Simulation summary

1. tantalum monophosphide (P6̄m2, hexagonal): PET-OMat-S (machine-learned potential) formation energy -0.9 eV per atom
2. T2-MgAl2C2 (P-3m1), +2% uniaxial strain along [11-20], other dimensions held: HSE03 theoretical band gap 2.2 eV
3. gold, -1.5% biaxial strain in the (110) plane: DFT-r2SCAN density of states within about 0.2 eV of the Fermi level 0.270 states/eV per atom, mean Fermi velocity 14.32 10⁵ m/s, Drude plasma energy (mean over directions) 9.144 eV, resistivity times mean free path, ρλ (mean over directions) 8.527 10⁻¹⁶ Ω m², mean in-plane stress, positive in tension -0.207 GPa; vs experiment: unstrained Au (Fm-3m): plasma energy 9.03 eV
4. C₂VZr (P4/mmm, tetragonal): PET-OMAD-S (machine-learned potential) elastic constant C44 131.8 GPa, Poisson's ratio (Hill average) 0.240, longitudinal speed of sound in a polycrystal 8.534 km/s, transverse speed of sound in a polycrystal 4.989 km/s, elastic Debye temperature 744.5 K
5. rocksalt strontium monotelluride (Fm3̄m, cubic): DFT-PBEsol volume 36 Å³ per atom
6. antifluorite disodium sulfide, at 1.5 GPa: DFT-PBE theoretical smallest direct gap 2.588 eV
7. D022 Ga₃Nb: DFT (LDA) volume 15 Å³ per atom; vs experiment: volume 15.69 Å³/atom (diffraction)
8. hexagonal tungsten monocarbide (P6̄m2, hexagonal), at 7.5 GPa: PET-OMat-S (machine-learned potential) lowest optical phonon at the zone centre (negative if imaginary) 591.2 cm⁻¹
9. BeS₂Zn (P3m1, trigonal): DFT-PBEsol theoretical smallest direct gap 3.155 eV
10. hexagonal close-packed titanium, -3.6% biaxial strain in the (0001) plane, other dimensions held: spline MEAM (force field) (remark: without LO-TO splitting) highest zone-center phonon 237 cm⁻¹
11. CdO₄Sr₃ (Pm3̄m, cubic): PET-OMAD-S (machine-learned potential) (remark: doubtful: the cell and its end members may not have kept one structure) energy of mixing from CdO and SrO in the Fm-3m structure 21.96 meV/atom
12. potassium tetrabromopalladate (P4/mmm, tetragonal), +3% uniaxial strain along [001]: DFT-r2SCAN (remark: doubtful) hole mass (harmonic mean over directions) 3.763 m_e